First-principles data

According to PBEsol, GaTaC2 (space group P63mc) has a mean atomic volume of 13 Å^3/atom.
According to PET-OMAD-S (machine-learned potential), trigonal titanium oxide TiO2 (space group P3221) (under biaxial strain of +0.8% in the (0001) plane) has a mean atomic volume of 20 Å^3/atom. Experiment gives unstrained TiO2 (P42/mnm) a volume of 10.38 Å³/atom (diffraction).
At the PET-OMat-S (machine-learned potential) level, orthorhombic niobium molybdenum nitride Nb3MoN4 (space group Pmm2) (uniaxial strain ∥ [010]: +3%) shows a mean atomic volume of 11 Å^3/atom.
At the PET-OMat-S (machine-learned potential) level, monoclinic PtNiGeSi (space group Pm) shows a mean atomic volume of 15 Å^3/atom.
According to PBE, monoclinic lead scandium tantalum sulfide Pb2ScTaS6 (space group C2/m) (uniaxial strain ∥ [100]: +0.5%) has a mean atomic volume of 23 Å^3/atom.
At the MACE-MPA-0 (machine-learned potential) level, tetragonal Pt-Fe-Co-Ni compound PtFeCo3Ni3 (space group P4mm) shows a mean atomic volume of 12 Å^3/atom.
At the PET-OMat-S (machine-learned potential) level, perovskite KMgF3 (space group Pm-3m) shows a mean atomic volume of 13 Å^3/atom. Measurements on KMgF3 (Pm-3m) find a volume of 12.70 Å³/atom (diffraction).
At the r2SCAN level, W3Mo5N8 (space group P3m1) (at 4 GPa) shows a mean atomic volume of 10 Å^3/atom.
According to MACE-MPA-0 (machine-learned potential), tetragonal lead strontium titanium oxide PbSrTi2O6 (space group P4/mmm) (under 10 GPa) has a mean atomic volume of 12 Å^3/atom.
At the PBE level, tetragonal Ba-Mn-Pb compound BaMnPb2 (space group I4/mmm) (remark: not the ground state) shows a mean atomic volume of 33 Å^3/atom.
According to PBEsol, trigonal Ru-Co-Ni-Al compound RuCoNiAl6 (space group P-3m1) (under biaxial strain of +1% in the (0001) plane) has a mean atomic volume of 15 Å^3/atom.
At the PBEsol level, cubic Ca-Pb compound Ca3Pb (space group Pm-3m) (under biaxial strain of +2% in the (110) plane) shows a mean atomic volume of 32 Å^3/atom.
At the PET-OMat-S (machine-learned potential) level, trigonal gallium aluminum antimonide Ga5AlSb6 (space group P31m) shows a mean atomic volume of 30 Å^3/atom.
At the r2SCAN+D3(BJ) level, tetragonal copper tin oxide CuSnO2 (space group P4/nmm) shows a mean atomic volume of 14 Å^3/atom.
At the MACE-MPA-0 (machine-learned potential) level, AuMg3 (space group P-6m2) shows a mean atomic volume of 21 Å^3/atom. When AuMg3 (P-3c1) is measured, the volume is 19.96 Å³/atom (diffraction).
At the GFN1-xTB (tight binding) level, Ga6P4SbAs (space group Pm) (-1.2% biaxial strain in the (001) plane) shows a mean atomic volume of 23 Å^3/atom.
At the PBEsol level, L12 VRh3 (uniaxial strain ∥ [001]: +1.6%) shows a mean atomic volume of 13 Å^3/atom. Measurements on unstrained VRh3 (Pm-3m) find a volume of 13.66 Å³/atom (diffraction).
At the PBEsol level, IrNi3GeSi3 (space group R3) (at 4.5 GPa) shows a mean atomic volume of 12 Å^3/atom.
At the PBEsol level, RuIr (space group P4/mmm) shows a mean atomic volume of 14 Å^3/atom.
According to PET-OMat-S (machine-learned potential), trigonal Al-Cu compound Al2Cu (space group P-3m1) has a mean atomic volume of 15 Å^3/atom. In experiments on Al2Cu (I4/mcm), the volume is 14.96 Å³/atom (diffraction).
At the MACE-MPA-0 (machine-learned potential) level, rhombohedral magnesium indium aluminum oxide MgInAlO4 (space group R3m) (uniaxial strain ∥ [1-100]: +1%) shows a mean atomic volume of 12 Å^3/atom.
At the rVV10 level, hexagonal molybdenum rhenium telluride MoReTe4 (space group P-6m2) (under 1 GPa) shows a mean atomic volume of 26 Å^3/atom.
According to PBEsol, rhombohedral scandium indium gallium oxide ScInGa2O6 (space group R3) (under biaxial strain of +0.8% in the (0001) plane) has a mean atomic volume of 11 Å^3/atom.
At the PBE+D3(BJ) level, Sb2OSe2 (space group P4/nmm) (-1% uniaxial strain along [100]) shows a mean atomic volume of 22 Å^3/atom.
According to PBE, tetragonal NbTeF2 (space group P4/mmm) has a mean atomic volume of 23 Å^3/atom.
At the SevenNet-0 (machine-learned potential) level, tetragonal barium strontium titanium oxide BaSrTi2O6 (space group I4mm) (remark: doubtful: the cell's symmetry or starting geometry may have kept it from a lower structure) shows a mean atomic volume of 13 Å^3/atom.
At the rigid-ion Morse (force field) level, rhombohedral magnesium zirconium oxide MgZrO3 (space group R-3) (under 3 GPa) shows a mean atomic volume of 12 Å^3/atom.
According to SevenNet-l3i5 (machine-learned potential), stannite Cu2HgSnSe4 (space group I-42m) has a mean atomic volume of 26 Å^3/atom. As measured, it has a volume of 24.25 Å³/atom (diffraction).
At the PBEsol level, CdSnAs2 (space group R-3m) shows a mean atomic volume of 22 Å^3/atom.
According to PBE, tetragonal B2S2Te (space group I41md) (uniaxial strain ∥ [110]: -3.6%) has a mean atomic volume of 17 Å^3/atom.
According to non-SCC DFTB (tight binding), SiO2 (space group P6222) has a mean atomic volume of 13 Å^3/atom. As measured, it has a volume of 13.23 Å³/atom (diffraction).
According to PBE, rhombohedral calcium ruthenium zirconium oxide CaRu2ZrO6 (space group R32) has a mean atomic volume of 11 Å^3/atom.